{"compound": "NbHfB2", "space_group": "R-3m", "method": "SevenNet-0 (machine-learned potential)", "C44 [GPa]": 138.5, "Poisson's ratio (Voigt–Reuss–Hill average)": 0.337, "polycrystalline longitudinal sound velocity [km/s]": 6.193, "vt (polycrystal) [km/s]": 3.072, "θD from the mean sound velocity [K]": 432.4}
{"compound": "hcp Li", "method": "PET-OMAD-S (machine-learned potential)", "C44 [GPa]": 4.72, "Poisson's ratio (Voigt–Reuss–Hill average)": 0.344, "polycrystalline longitudinal sound velocity [km/s]": 5.756, "vt (polycrystal) [km/s]": 2.809, "θD from the mean sound velocity [K]": 344.7, "experiment": "Debye temperature 355 K (hcp, calorimetric); Li (Im-3m): longitudinal speed of sound 6030 m/s, transverse speed of sound 2.8 km/s; Li (bcc, Im-3m): Poisson's ratio 0.36 (polycrystal, derived from measured elastic moduli)"}
{"compound": "silver subfluoride (Ag2F)", "space_group": "P-3m1", "method": "PET-OMAD-S (machine-learned potential)", "C44 [GPa]": 16.81, "Poisson's ratio (Voigt–Reuss–Hill average)": 0.384, "polycrystalline longitudinal sound velocity [km/s]": 3.883, "vt (polycrystal) [km/s]": 1.684, "θD from the mean sound velocity [K]": 233.1}
{"compound": "defect chalcopyrite Al2HgTe4", "method": "PET-OMAD-S (machine-learned potential)", "C44 [GPa]": 25.82, "Poisson's ratio (Voigt–Reuss–Hill average)": 0.247, "polycrystalline longitudinal sound velocity [km/s]": 3.010, "vt (polycrystal) [km/s]": 1.744, "θD from the mean sound velocity [K]": 182.3}
{"compound": "B2 MgAg", "space_group": "Pm-3m", "system": "at 5 GPa", "method": "DFT (PBEsol)", "C44 [GPa]": 67.36, "Poisson's ratio (Voigt–Reuss–Hill average)": 0.324, "polycrystalline longitudinal sound velocity [km/s]": 4.710, "vt (polycrystal) [km/s]": 2.403, "θD from the mean sound velocity [K]": 313.8, "experiment": "MgAg (B2, Pm-3m) at ambient pressure: C44 48 GPa (single crystal, 298 K)"}
{"compound": "B2 GaRu", "method": "PW91", "C44 [GPa]": 104.7, "ħω_p (directional average) [eV]": 7.304, "bulk resistivity × MFP, directional mean [10⁻¹⁶ Ω m²]": 5.839, "Poisson's ratio (Voigt–Reuss–Hill average)": 0.308, "polycrystalline longitudinal sound velocity [km/s]": 5.624, "vt (polycrystal) [km/s]": 2.959}
{"compound": "C11b Pd2Hf", "method": "PET-OMAD-S (machine-learned potential)", "C44 [GPa]": 61.86, "Poisson's ratio (Voigt–Reuss–Hill average)": 0.364}
{"compound": "hcp Sc", "space_group": "P6_3/mmc", "method": "PET-OMAD-S (machine-learned potential)", "C44 [GPa]": 25.98, "Poisson's ratio (Voigt–Reuss–Hill average)": 0.278, "polycrystalline longitudinal sound velocity [km/s]": 5.096, "vt (polycrystal) [km/s]": 2.826, "θD from the mean sound velocity [K]": 326.6, "experiment": "C44 27.7 GPa (α, hcp, 300 K), Poisson's ratio 0.268 (single crystal, Hill average of measured single-crystal constants), longitudinal speed of sound 5.57 km/s (polycrystal, transducer transit time), transverse speed of sound 3.07 km/s, Debye temperature 346.7 K (at 0 K)"}
{"compound": "CuRhCoMo", "space_group": "I-4m2", "method": "PET-OMat-S (machine-learned potential)", "C44 [GPa]": 117.3, "Poisson's ratio (Voigt–Reuss–Hill average)": 0.345, "polycrystalline longitudinal sound velocity [km/s]": 5.596, "vt (polycrystal) [km/s]": 2.719, "θD from the mean sound velocity [K]": 387.3}
{"compound": "Al2CuCo", "space_group": "Fm-3m", "method": "r2SCAN meta-GGA", "C44 [GPa]": 127.2, "ħω_p (directional average) [eV]": 6.288, "bulk resistivity × MFP, directional mean [10⁻¹⁶ Ω m²]": 7.888, "Poisson's ratio (Voigt–Reuss–Hill average)": 0.303, "polycrystalline longitudinal sound velocity [km/s]": 6.604, "vt (polycrystal) [km/s]": 3.511}
{"compound": "cubic InP", "space_group": "F-43m", "method": "DFT (PBEsol)", "C44 [GPa]": 43.28, "Poisson's ratio (Voigt–Reuss–Hill average)": 0.292, "empirically estimated Vickers hardness [GPa]": 4.873, "polycrystalline longitudinal sound velocity [km/s]": 4.796, "vt (polycrystal) [km/s]": 2.599, "θD from the mean sound velocity [K]": 294.0, "experiment": "C44 46 GPa (cubic ZnS structure), Poisson's ratio 0.292 (isotropic average of measured elastic constants), microindentation hardness 540 kgf/mm², longitudinal speed of sound 5.13 km/s, transverse speed of sound 3.1 km/s (zincblende, 300 K), Debye temperature 321 K (zincblende, 300 K)"}
{"compound": "AuCu3-type Tl3La", "method": "DFT (PBEsol)", "C44 [GPa]": 28.89, "Poisson's ratio (Voigt–Reuss–Hill average)": 0.304, "polycrystalline longitudinal sound velocity [km/s]": 2.776, "vt (polycrystal) [km/s]": 1.473, "θD from the mean sound velocity [K]": 162.3}
{"compound": "chalcopyrite CdSiAs2", "method": "PET-OMAD-S (machine-learned potential)", "C44 [GPa]": 40.76, "Poisson's ratio (Voigt–Reuss–Hill average)": 0.293, "polycrystalline longitudinal sound velocity [km/s]": 4.587, "vt (polycrystal) [km/s]": 2.481, "θD from the mean sound velocity [K]": 286.8}
{"compound": "MoWGeSi", "space_group": "P3m1", "method": "PET-MAD-S 1.6 (machine-learned potential)", "C44 [GPa]": 216.4, "Poisson's ratio (Voigt–Reuss–Hill average)": 0.220, "polycrystalline longitudinal sound velocity [km/s]": 6.142, "vt (polycrystal) [km/s]": 3.679, "θD from the mean sound velocity [K]": 487.5}
{"compound": "ZrSiC2", "space_group": "P3m1", "method": "MACE-MPA-0 (machine-learned potential)", "C44 [GPa]": 12.97, "Poisson's ratio (Voigt–Reuss–Hill average)": 0.409, "polycrystalline longitudinal sound velocity [km/s]": 6.432, "vt (polycrystal) [km/s]": 2.529, "θD from the mean sound velocity [K]": 358.9}
{"compound": "fluorite-type LaH2", "space_group": "Fm-3m", "method": "DFT-LDA", "C44 [GPa]": 47.78, "Poisson's ratio (Voigt–Reuss–Hill average)": 0.298, "polycrystalline longitudinal sound velocity [km/s]": 4.569, "vt (polycrystal) [km/s]": 2.453, "θD from the mean sound velocity [K]": 335.7, "experiment": "Debye temperature 243 K"}